Computed values

| Crystal | Space group | System | Functional | Remark | Result | expt. |
|---|---|---|---|---|---|---|
| barium cobalt tantalate | P-3m1 | - | r²SCAN | - | mean atomic volume 13.6 Å³/atom | - |
| TaIrO4 | P21/c | pressurized to 15 GPa | r²SCAN | - | electron effective mass 0.84 m₀ | - |
| Mn2NiAuAs2 | R3m | in the Mn2NiAuSb2 lattice | LAK | - | electronic density of states near the Fermi level (within about 0.2 eV) 0.270 states/eV per atom; spin polarisation near the Fermi level 60.68 %; highest spin magnetic moment among all atomic sites 4.324 Bohr magnetons | - |
| thallium arsenic selenide | R3m | - | r²SCAN | - | mean atomic volume 30.1 Å³/atom | volume = 28.50 Å³/atom (diffraction) |
| LaIn2N3 | P-3m1 | - | HSE06 | - | calculated E_gap 1.30 eV | - |
| lithium niobite | P-3m1 | - | r²SCAN | doubtful: it includes the strain energy of another functional's geometry | relative energy vs. P63/mmc ordering 524.1 meV per atom | - |
| SnHgTeSe | - | sheet, +1.5% uniaxial strain in its plane, at right angles to a shortest lattice vector | LDA | doubtful | E_vac − E_F 4.95 eV | - |
| ordered W0.25Mo0.75Se3 | Pm | - | r2SCAN+rVV10 | - | direction-averaged hole mass m_h (harmonic mean) 0.491 m₀ | - |
| Mg2Cd2S3Se | Cmmm | +1% biaxial strain in the (010) plane | GGA-PBE | - | mean atomic volume 20.5 Å³/atom | - |
| MgGeNAs | P3m1 | - | GGA-PBEsol | - | calculated density 4.312 g cm⁻³; mean nearest-neighbour distance 2.052 Å; a-axis length 3.638 Å; unit-cell parameter c 6.244 Å; ⟨d_NN⟩ (As site, 3-fold coordination) 2.417 Å | - |
| NaIO2F2 | Cmcm | - | LDA | - | calculated E_gap 4.09 eV | - |
| MoV3O8 | Cm | pressurized to 3 GPa | r²SCAN | - | mean atomic volume 11.2 Å³/atom | - |